Ga2PAs (P3m1), constrained to the In2PAs lattice; GFN1-xTB (tight binding) (remark: without LO-TO splitting); highest-frequency Γ mode without LO–TO splitting 228 cm⁻¹
Cu3Au-type TiPt3; DFT-r2SCAN (remark: without LO-TO splitting); highest-frequency Γ mode without LO–TO splitting 173 cm⁻¹
Ga4Te2SeS (P3m1), biaxial ε_∥ = -2.4%, (0001) plane; PBE+D3(BJ) (remark: without LO-TO splitting); highest-frequency Γ mode without LO–TO splitting 308 cm⁻¹
rhombohedral Bi2Se3 (R-3m), biaxial ε_∥ = +2%, (0001) plane; PBE+D3(BJ) (remark: without LO-TO splitting); highest-frequency Γ mode without LO–TO splitting 172 cm⁻¹ [measured: unstrained Bi2Se3 (rhombohedral tetradymite, R-3m): highest zone-centre phonon = 178.2 cm⁻¹ (single crystal, 10 K, Raman scattering)]